## rutile-type ruthenium(IV) oxide
DFT-PBEsol results
theoretical band gap: 0.0 eV
measured: band gap 0 eV (rutile, metallic, no gap)

## cubic Laves phase ZrW2, under biaxial strain of +1% in the (110) plane, other dimensions fixed
DFT-PBE results
theoretical band gap: 0.0 eV
measured: unstrained ZrW2 (Fd-3m): band gap 0 eV (a metal, no gap)

## rock-salt BaO (Fm-3m), at 6 GPa
DFT (r2SCAN) results
theoretical band gap: 2.1 eV
measured: BaO (rocksalt, Fm-3m) at ambient pressure: band gap 4.0 eV

## rhombohedral KO3Br (R3m, rhombohedral)
HSE06@PBE results
theoretical band gap: 5.0 eV

## zinc-blende InP (F-43m), +1.5% biaxial strain in the (111) plane
HSE06@PBE results
theoretical band gap: 1.1 eV
measured: unstrained InP (sphalerite, F-43m): band gap 1.35 eV (at Γ)

## trigonal ordered Sc0.5Ga0.5N (P3m1, trigonal)
DFT-PBEsol results
theoretical band gap: 2.2 eV

## tetragonal ordered Sc0.5In0.5N (P-4m2, tetragonal), -0.5% biaxial strain parallel to (001)
rSCAN results
theoretical band gap: 1.6 eV

## tetragonal Rb3VO8 (I-42m, tetragonal)
DFT (r2SCAN) results
theoretical band gap: 1.5 eV

## rhombohedral B2AsSb (R3m, rhombohedral), ε_[0001] = -3%, uniaxial
DFT (r2SCAN) results
theoretical band gap: 0.9 eV

## tetragonal ordered Mg0.5Hg0.5S (P-4m2, tetragonal), +1% biaxial strain parallel to (001)
GW (G0W0@PBE) results
theoretical band gap: 2.0 eV

## TiSiC2 (P-4m2), -1% biaxial strain in the (110) plane
hybrid DFT (HSE06) results
theoretical band gap: 1.0 eV

## tetragonal lithium cyanamide (I4/mmm, tetragonal)
GW (G0W0@PBE) results
theoretical band gap: 5.9 eV

## zinc-blende ZnSe (F-43m), +2% uniaxial strain along [001]
rSCAN results
theoretical band gap: 1.8 eV
measured: unstrained ZnSe (F-43m): band gap 2.7 eV (bulk)

## half-Heusler TaFeSb (F-43m)
hybrid DFT (HSE06) results
theoretical band gap: 1.6 eV
measured: band gap 0.53 eV (room-temperature FTIR reflectance)

## rhombohedral GaAlO3 (R3m, rhombohedral), +1% biaxial strain parallel to (0001)
HSE06@PBE results
theoretical band gap: 3.7 eV
measured: GaAlO3 (alloy, R-3c): band gap 6.45 eV (film, XPS energy-loss onset)

## T2-MgAl2C2 (P-3m1)
DFT (r2SCAN) results
theoretical band gap: 2.1 eV

## rock salt niobium monocarbide (Fm-3m, cubic), under 10 GPa pressure
DFT (r2SCAN) results
theoretical band gap: 0.0 eV
measured: NbC (NaCl type, Fm-3m) at ambient pressure: band gap 0 eV (a metal, no gap)

## cubic sodium hexafluoroantimonate (Fm-3m, cubic), under 3 GPa pressure
rev-vdW-DF2 results
theoretical band gap: 5.3 eV

## tetragonal BaRh2P2 (I4/mmm, tetragonal)
DFT-PBE results
theoretical band gap: 0.0 eV
measured: band gap 0 eV (a metal, no gap)

## trigonal ScCuS2 (P3m1, trigonal), +1.6% [0001] uniaxial strain, lateral dimensions fixed
B3LYP results
theoretical band gap: 2.1 eV
measured: unstrained ScCuS2 (P3m1): band gap 1.8 eV (optical absorption)

## cristobalite-like GeSe2 (I-42d)
GW (G0W0@PBE) results
theoretical band gap: 2.4 eV
measured: GeSe2 (amorphous): optical gap 2.18 eV (298 K, Tauc gap)

## orthorhombic ordered Si0.5Sn0.5 (Imm2, orthorhombic)
DFT-PBE results
theoretical band gap: 0.0 eV

## antifluorite Mg2Ge (Fm-3m)
WC results
remark: doubtful: the gap is so narrow that the bands may be crossed or inverted
theoretical band gap: 0.1 eV
measured: band gap 0.54 eV (antifluorite, 298 K)

## aluminum arsenide, under 8 GPa pressure
HSE06@PBE results
theoretical band gap: 1.9 eV
measured: AlAs (F-43m) at ambient pressure: band gap 2.15 eV (300 K)

## tetragonal ordered Sc0.25Ga0.5Al0.25N (P-42m, tetragonal)
rSCAN results
theoretical band gap: 3.1 eV

## trigonal ordered In0.5Al0.5Sb (P3m1, trigonal)
DFT-PBEsol results
theoretical band gap: 0.4 eV

## gallium nitride
PBE0 results
theoretical band gap: 3.9 eV
measured: band gap 3.4 eV (bulk)

## Zr2N2S (P-3m1), +3% biaxial strain in the (0001) plane, other dimensions held
HSE06@PBE results
theoretical band gap: 1.7 eV
measured: Zr2N2S (P63/mmc): optical gap 2.9 eV (film, nanostructure, 99 nm, ellipsometry)

## LiHF2 (I4/mcm)
DFT-PBE results
theoretical band gap: 7.7 eV

## wurtzite boron phosphide, ε_[0001] = +2%, uniaxial
DFT (LDA) results
theoretical band gap: 0.9 eV
measured: unstrained BP (zinc blende, F-43m): band gap 2.0 eV

## trigonal ordered Mg0.5Zn0.5O (P3m1, trigonal)
GW (G0W0@PBE) results
theoretical band gap: 3.5 eV
measured: Mg0.5Zn0.5O (alloy, P63mc): band gap 4.5 eV (film)

## tetragonal WSiC2 (P-4m2, tetragonal)
DFT-PBE results
theoretical band gap: 0.0 eV